Computed values

PBEsol run on Fe3Rh4Si (I4/mmm) (remark: doubtful: it relaxed to a cell whose proportions differ from the given one's by over 8%) finished: E_form = -0.27 eV per atom
BLYP run on GeS₃Sn, isolated sheet, +3% in-plane biaxial strain finished: valence band maximum below the vacuum level = 5.70 eV
HSE06 run on AsTa (I4₁md), uniaxial strain ε = +2% along [100] finished: atomic volume = 17.3 Å³ per atom
rev-vdW-DF2 run on Bi₂S₉Si₃ (P6₃/m) finished: hole effective mass (harmonic mean over directions) = 2.490 m0
SevenNet-0 (machine-learned potential) run on BaCu₂MgP₂ (P-3m1), +3% biaxial (10-10) strain at constant perpendicular cell length finished: strain energy = 17.26 meV atom⁻¹, direction-averaged in-plane stress σ_ip (positive for tension) = 4.438 GPa
HSEsol run on Ag₂AlTi (Fm-3m) finished: wavenumber of the lowest-lying optical phonon at the Brillouin zone centre (negative if imaginary) = 117.4 1/cm
r2SCAN run on MoS₃SeW, isolated sheet, in-plane uniaxial ε = -1%, ⊥ shortest lattice translation (remark: doubtful) finished: valence band maximum below the vacuum level = 6.08 eV
r2SCAN run on GaNi₇ (I4/mmm) (remark: doubtful) finished: wavenumber of the lowest-lying optical phonon at the Brillouin zone centre (negative if imaginary) = 147.9 1/cm
SevenNet-l3i5 (machine-learned potential) run on Ge₁₂SiSn₃ (R3m), -1.6% isotropic strain within the (0001) plane finished: strain energy = 3.860 meV atom⁻¹, direction-averaged in-plane stress σ_ip (positive for tension) = -1.554 GPa
r2SCAN run on BiP₃Rh₄S₄ (P1), P1 ordering, 42% unlike pairs finished: hole effective mass (harmonic mean over directions) = 0.498 m0, energy relative to the R3 ordering = -8.453 meV atom⁻¹
r2SCAN run on MgNbRh₂ (Fm-3m), using the MgNbFe₂ cell parameters (remark: doubtful) finished: DOS within ~0.2 eV of E_F = 0.763 states/eV per atom, second-order elastic constant C11 = 183.6 GPa, second-order elastic constant C44 = 81.15 GPa
r2SCAN run on AsAu₂Cs₄P (Amm2) finished: hole effective mass (harmonic mean over directions) = 0.895 m0, Hill shear modulus = 6.08 GPa, E_Hill = 16.44 GPa, isotropic Poisson ratio (VRH) = 0.352, polycrystalline longitudinal elastic wave velocity v_l = 2.123 km s⁻¹
HSE06 run on 2H-NiO₃Sr finished: a = 5.392 Å, lattice constant c = 4.738 Å, calculated density = 5.410 g cm⁻³, mean nearest-neighbor separation = 2.020 Å, min. Ni–1NN distance = 1.851 Å, maximum distance from Ni to its first-shell neighbors = 1.851 Å [experimental value: a = 5.354, c = 4.856 Å (powder X-ray diffraction)]
HSE06 run on CuO₄Re (I4₁cd) finished: electron band mass = 3.99 m0
r2SCAN+rVV10 run on MnSe (P-3m1), +1% isotropic strain within the (0001) plane finished: net spin moment = 0.00 μ_B/atom
BEEF-vdW run on AgNb₄ (I4/m) finished: atomic volume = 18.4 Å³ per atom